rhombohedral Mg2PI in R3m, #160 by PET-OMAD-S (machine-learned potential) → atomic volume 24.0 Å3/atom
cubic TaGaF6 in Fm-3m, #225 by r2SCAN+SOC → atomic volume 23.2 Å3/atom
B3P2Sb in Imm2, at 6 GPa by AM05 → atomic volume 13.1 Å3/atom
Ga3AlN4 in P3m1 by GFN1-xTB (tight binding) → atomic volume 12.8 Å3/atom
rhombohedral In2Ga3AsBi4 in R3m, #160 by r2SCAN meta-GGA → atomic volume 32.6 Å3/atom
zinc-blende CdSe in F-43m, -1.5% uniaxial strain along [110] by HSE06 hybrid DFT → atomic volume 28.8 Å3/atom; vs measured: unstrained CdSe (P63mc): volume = 28.05 Å³/atom (diffraction)
orthorhombic Nb3CON in Imm2, #44 by HISS → atomic volume 11.4 Å3/atom
orthorhombic BaAg2SiSe2S2 in Fmm2, #42 by PET-OMat-S+D3(BJ) (machine-learned potential) → atomic volume 24.0 Å3/atom
HgZn7S4Se4 in P3m1 by Stillinger-Weber (force field) → atomic volume 21.9 Å3/atom
monoclinic AgAsO2 in P21/m, #11 by SevenNet-0 (machine-learned potential) → atomic volume 16.3 Å3/atom
tetragonal MgLaPd2Ge in I-4m2, #119 by r2SCAN meta-GGA → atomic volume 20.4 Å3/atom
monoclinic Tl4AgBr3I2 in C2/m, #12 by DFT (PBEsol) → atomic volume 34.3 Å3/atom
hexagonal Nb2BAs in P63/mmc, #194 by HSE06 hybrid DFT → atomic volume 14.6 Å3/atom
GaAl3As3P in Pmm2 by DFT (PBEsol) → atomic volume 22.2 Å3/atom
tetragonal Y3RuNi2 in P4/mmm, #123 by r2SCAN+rVV10 → atomic volume 19.0 Å3/atom
CaMgAu2 in P4/mmm by vdW-DF → atomic volume 21.9 Å3/atom
triclinic NICl in P-1, #2 by PET-OMat-S+D3(BJ) (machine-learned potential) → atomic volume 31.6 Å3/atom
rhombohedral BeZn4S4Te in R3m, #160 by HSE06 hybrid DFT → atomic volume 20.5 Å3/atom
rhombohedral Zr3SnSe8 in R-3m, #166 by r2SCAN+D3(BJ) → atomic volume 26.4 Å3/atom
triclinic ordered Li2SiSe0.5S2.5 in P1, #1 by DFT (PBEsol) → atomic volume 19.7 Å3/atom
rhombohedral SrHfO3 in R-3, #148, ε_biax = -1% in the (0001) plane by r2SCAN meta-GGA → atomic volume 14.6 Å3/atom
Nb3S3SeTe2 in Cm by r2SCAN+D3(BJ) → atomic volume 22.7 Å3/atom
Pb4SnS3Se2 in Imm2, -3% biaxial strain in the (100) plane by DFT-LDA → atomic volume 24.8 Å3/atom
tetragonal ordered Pd4Te0.5S0.5 in P-4, #81, ε_biax = -0.8% in the (001) plane by HSE06 hybrid DFT → atomic volume 15.8 Å3/atom
tetragonal MnMoAl in P4/nmm, #129 by HSE12 → atomic volume 13.4 Å3/atom
SrBaZnN2 in I4mm by r2SCAN meta-GGA → atomic volume 20.9 Å3/atom
orthorhombic LaNi4Zn in Cmmm, #65 by DFT (PBEsol) → atomic volume 14.2 Å3/atom
monoclinic ordered CsK0.5Rb0.5O2Cl in Cm, #8 by DFT (PBEsol) → atomic volume 27.4 Å3/atom
hexagonal TaRu5 in P-62m, #189 by PET-OMAD-S (machine-learned potential) → atomic volume 14.0 Å3/atom
ZrTi2CuN in P4/mmm by HSE06 hybrid DFT → atomic volume 14.5 Å3/atom
trigonal ordered Na0.5Li0.5BeSb in P-3m1, #164 by DFT (PBEsol) → atomic volume 19.4 Å3/atom
trigonal NbPtS2Se2 in P-3m1, #164 by optB88-vdW → atomic volume 21.6 Å3/atom